When LaIrSi3 (space group I4mm) is calculated with RPBE, the ΔH_f is -0.81 eV atom⁻¹.
We ran r2SCAN on Ni2InSb (space group P21) (remark: doubtful: it includes the strain energy of another functional's geometry) and found that its ΔH_f is 0.02 eV atom⁻¹.
We ran r2SCAN+rVV10 on Ge2Sc2Te5 (space group R3m) (remark: doubtful: it includes the strain energy of another functional's geometry) and found that its ΔH_f is -0.78 eV atom⁻¹.
When a sheet of NbMoS2Se2 is calculated with PBE, the ΔH_f is -0.86 eV atom⁻¹.
When ordered Na0.5Li0.5BaAs (space group P-62m) is calculated with PBE+D3(BJ), the ΔH_f is -1.04 eV atom⁻¹.
When Ga4NP2As (space group R3m) is calculated with PBEsol, the ΔH_f is -0.23 eV atom⁻¹.
We ran PET-OMat-S (machine-learned potential) on TaRhCo2 (space group P4/mmm) and found that its ΔH_f is -0.34 eV atom⁻¹.
When CaCu3Ru4O12 (space group Im-3) is calculated with vdW-DF-C09 (remark: doubtful), the ΔH_f is -1.35 eV atom⁻¹.
We ran MACE-MPA-0 (machine-learned potential) on Sr2GaSbO6 (space group P4/mbm) and found that its ΔH_f is -2.36 eV atom⁻¹.
When MgO (space group Pm-3n) is calculated with PBEsol, the ΔH_f is -2.57 eV atom⁻¹. When MgO (Fm-3m) is measured, the formation enthalpy is -601.7 kJ/mol (298 K, Kubaschewski thermochemical tables).
When AlB5N6 (space group P-62m) is calculated with PET-OMAD-S+D3(BJ) (machine-learned potential), the ΔH_f is -1.16 eV atom⁻¹.
When ordered Sn0.5Ge0.5N (space group R-3m) is calculated with PET-OMat-S (machine-learned potential), the ΔH_f is 0.49 eV atom⁻¹.
We ran PBEsol on InB4Sb5 (space group Cm) and found that its ΔH_f is 0.41 eV atom⁻¹.
We ran rev-vdW-DF2 on MoPtS4 (space group P2/m) and found that its ΔH_f is -0.46 eV atom⁻¹.
We ran PBE+D3(BJ) on HfReS2Te2 (space group P3m1) and found that its ΔH_f is -0.55 eV atom⁻¹.
When HfNb2CN2 (space group I4mm) is calculated with MACE-MPA-0 (machine-learned potential), the ΔH_f is -1.17 eV atom⁻¹.
We ran LDA on IrNi3Si4 (space group Pm) (remark: doubtful: it includes the strain energy of another functional's geometry) and found that its ΔH_f is -0.63 eV atom⁻¹.
We ran PBE on Hg4SSeTe2 (space group Pmm2) and found that its ΔH_f is -0.01 eV atom⁻¹.
We ran r2SCAN on Ru2CoNiSi8 (space group R-3m) (remark: doubtful: it includes the strain energy of another functional's geometry) and found that its ΔH_f is -0.33 eV atom⁻¹.
We ran PBE on ordered Na0.5Li0.5NbO3 (space group R32) and found that its ΔH_f is -2.54 eV atom⁻¹.
We ran SevenNet-0 (machine-learned potential) on WCrP2Cl2 (space group P-6m2) (remark: doubtful: it includes the strain energy of another functional's geometry) and found that its ΔH_f is -0.34 eV atom⁻¹.
When LuAgSe2 (space group P212121) is calculated with r2SCAN, the ΔH_f is -1.36 eV atom⁻¹.
When CsSr2AsI2 (space group P-6m2) is calculated with r2SCAN (remark: doubtful: it includes the strain energy of another functional's geometry), the ΔH_f is -1.68 eV atom⁻¹.
We ran LDA on CoCuO4 (space group Amm2) (remark: doubtful: it includes the strain energy of another functional's geometry) and found that its ΔH_f is -0.72 eV atom⁻¹.